Calculated properties

According to DFT-PBE, rhombohedral CdBe3S2Se2 (R3m) (same cell size and shape as Be3ZnS2Se2) has an effective mass of electrons of 0.36 m_e.
According to DFT-PBEsol, tetragonal VTaSe5 (I4mm) (external pressure of 3 GPa) has a density of states within about 0.2 eV of the Fermi energy of 0.650 states/eV per atom and a maximum spin magnetic moment on a single atom of 0.000 Bohr magnetons.
At the MACE-MPA-0 (machine-learned potential) level, monoclinic GeSi3C6 (Cm) (remark: doubtful: this method may have relaxed the cell to another structure than the given one) shows a lowest zone-centre optic mode frequency (negative when imaginary) of 94.91 cm⁻¹.
According to r2SCAN+rVV10, monoclinic titanium orthosilicate (P2) (external pressure of 5 GPa) (remark: doubtful) has an effective mass of electrons of 3.01 m_e.
According to DFT-PBE, rhombohedral AlInSb2 (R3m) (external pressure of 4 GPa) has a cell parameter a of 4.427 angstrom, a cell parameter along the c axis of 21.71 angstrom, a theoretical density of 5.208 g/cm^3, a mean nearest-neighbour (NN) spacing of 2.671 angstrom, a shortest bond length from Sb to its first coordination sphere of 2.627 angstrom and a largest Sb–ligand distance in the first coordination shell of 2.790 angstrom.
At the MACE-MPA-0 (machine-learned potential) level, Ta2MnFe (P4/mmm) shows a bulk modulus K of 242 GPa.
At the DFT (LDA) level, wurtzite cadmium sulphide shows a directional harmonic mean hole mass ⟨1/mh*⟩⁻¹ of 0.299 m_e. Experimentally, CdS (P63mc) has a hole mass of 0.8 m_e (300 K).
According to vdW-DF-C09, TaReS3Se (P3m1) has a net magnetization of 0.02 Bohr magnetons per atom.
According to DFT-r2SCAN, tetragonal HgCd2S3 (I-4m2) (ε_biax = +1% in the (001) plane) has a strain perpendicular to the (001) plane of -1.557 %.
According to DFT-PBEsol, orthorhombic PbGe2SiO8 (Cmmm) (remark: doubtful) has an average high-frequency dielectric constant of 5.124 and an isotropically averaged refractive index n(λ → ∞) of 2.264.
At the PET-OMat-S (machine-learned potential) level, monoclinic PtIr2TiSi4 (Pm) (uniaxial strain ε = -1% along [010]) shows a volume per atom of 15.3 A^3/atom.
According to DFT-r2SCAN, SnWO5 (I4mm) (at 12 GPa) (remark: doubtful) has an effective mass of electrons of 1.11 m_e.
According to DFT-PBEsol, orthorhombic Al2GaP3 (C222) (ε_biax = -1% in the (010) plane) has a calculated energy gap of 1.38 eV.
At the DFT-PBE level, rhombohedral GaInNAs (R3m) (ε_biax = -1% in the (0001) plane) shows a cell parameter a of 3.774 angstrom, a cell parameter along the c axis of 18.87 angstrom, a theoretical density of 5.852 g/cm^3, a mean nearest-neighbour (NN) spacing of 2.150 angstrom, a shortest bond length from As to its first coordination sphere of 2.402 angstrom and a largest As–ligand distance in the first coordination shell of 2.670 angstrom.
At the DFT-PBEsol level, AgZn (Pm-3m) (on the lattice of CuZn) shows a density of states within about 0.2 eV of the Fermi energy of 0.218 states/eV per atom and an average Fermi velocity of 14.61 10⁵ m/s.
According to PBE+U, GdRu4Sn6 (I-42m) has a cell parameter a of 6.921 angstrom and a cell parameter along the c axis of 9.895 angstrom. In experiments on it, a = 6.852 Å (X-ray diffraction).